First-principles data

Formula & Space group & System & Functional & Remark & Calculated band gap [eV] & measured \\
\hline
tetragonal Hf₃Mo₂Pd & P4/mmm & fixed Nb₃Mo₂Pd cell & revTPSS & - & 0.00 & - \\
monoclinic hafnium(IV) oxide & - & uniaxial [001] strain of +1% & HSE12 & - & 6.16 & unstrained HfO2 (monoclinic, P21/c): band gap 5.7 eV \\
tetragonal YCuOS & P4/nmm & pressurized to 5 GPa & HSE06 & - & 2.92 & - \\
Ba2SrCd2 & P-3m1 & - & r2SCAN & - & 0.00 & - \\
orthorhombic Mg₃Hf₂ZrIr₃Al₃ & Imm2 & - & HSE06 & - & 1.50 & - \\
orthorhombic Nb₅Cu & Cmmm & fixed V₅Cu cell & r2SCAN+rVV10 & - & 0.00 & - \\
trigonal LiSnP & P3m1 & - & r2SCAN+rVV10 & - & 0.52 & - \\
monoclinic Bi₄Se₄I₃Cl & Cm & - & PBEsol+D3(BJ) & - & 1.21 & - \\
rhombohedral potassium acid fluoride (KHF₂) & R-3m & - & HSE06 & - & 8.72 & - \\
orthorhombic FrRb₃Br₄ & Cmmm & - & PBEsol & - & 4.04 & - \\
TaNb2Au3 & P4/mmm & - & HSE06 & - & 0.00 & - \\
BaYZn2Ge2 & P-3m1 & - & AM05 & - & 0.00 & - \\
RbPbIrH6 & P3m1 & - & PBEsol+SOC & - & 1.72 & - \\
tetragonal CaLaSe₂ & P4/mmm & - & M06-SX & - & 0.00 & - \\
chalcopyrite silver selenogallate & - & - & HSE06 & - & 1.39 & band gap 1.8 eV \\
trigonal Cd₂HgSSe₂ & P3m1 & - & PBEsol & - & 0.00 & - \\
tetragonal La₂AsO₂ & I4/mmm & - & HSE06 & - & 0.00 & - \\
Sb4O2S2TeSe & Cm & +2% uniaxial strain along [010], other dimensions held & HSE06+D3(BJ) & - & 1.42 & - \\
orthorhombic TiTaSi₂ & Immm & - & HSE06 & - & 0.00 & - \\
pyrochlore lutetium stannate & - & - & HSE06 & - & 4.42 & - \\
orthorhombic indium(II) sulfide (InS) & Pnnm & - & PBE0-1/3 & doubtful: the result may owe much to the strain of another method's geometry & 3.42 & band gap 2.07 eV (orthorhombic, 4.2 K) \\
In3GaSe3S & R3m & at 1 GPa & B3PW91 & - & 1.48 & - \\
delafossite silver aluminium oxide & R-3m & pressurized to 3 GPa & LC-ωPBE & - & 8.40 & AgAlO2 (3-layer polytype, R-3m) at ambient pressure: band gap 3.2 eV (powder, diffuse reflectance) \\
tetragonal Zr₄PdZn & P4/mmm & - & optB88-vdW & - & 0.00 & - \\
hexagonal AgCuGa₂O₄ & P-6m2 & - & HSE06 & - & 1.69 & - \\
rhombohedral Gd₃YIr₆Ga₂ & R3m & - & HSE06 & - & 0.00 & - \\
Sr2Ca2Mg2P2BiSb & Cm & - & PBEsol & - & 0.67 & - \\
TiTaNbIr & F-43m & - & r2SCAN & - & 0.00 & - \\
tetragonal Na₂LiTaS₄ & P-42m & - & TM & - & 3.25 & - \\
NbSi3CGe3 & R3m & - & PBEsol & - & 0.00 & - \\
ScTi & P-3m1 & 2 + 2 superlattice & HSE06 & - & 0.00 & - \\
wurtzite boron monophosphide & P6₃mc & biaxially strained by +0.75% in the (11-20) plane & HSE06 & - & 1.67 & unstrained BP (zinc blende, F-43m): band gap 2.0 eV \\